Within r²SCAN, Sr2CuWO6 [Fm-3m] is found to have an average volume per atom of 12 Å^3/atom. In experiments on Sr2CuWO6 (I4/m), the volume is 12.40 Å³/atom (diffraction).
orthorhombic ordered Ba0.5Sr0.5TiO3 [No. 38] was studied in r²SCAN, where its average electron effective mass equals 0.72 m_e.
monoclinic Y2LuLaO6 [No. 6] was studied in r²SCAN, where its average volume per atom equals 14 Å^3/atom.
Within optB86b-vdW, orthorhombic CsPbCl3 (caesium lead chloride) [No. 38] (remark: doubtful: it includes the strain energy of another functional's geometry) is found to have a relative total energy (Pm-3m phase taken as zero) of -14.23 meV/atom.
rhombohedral Be3HgMgS5 [No. 160] was studied in PET-OMat-S (machine-learned potential) (remark: without LO-TO splitting), where its ω_max(Γ) equals 630 1/cm.
Within MACE-MPA-0 (machine-learned potential), trigonal InAuTe2 [No. 156] is found to have an enthalpy of formation of -0.2 eV per atom.
SnSi3Se8 [Pmmm] was studied in BLYP (remark: doubtful: it includes the strain energy of another functional's geometry), where its enthalpy of formation equals 0.1 eV per atom.
TiSiO4 [P-6m2] (+3% uniaxial strain along [1-100]) was studied in LDA, where its average volume per atom equals 20 Å^3/atom.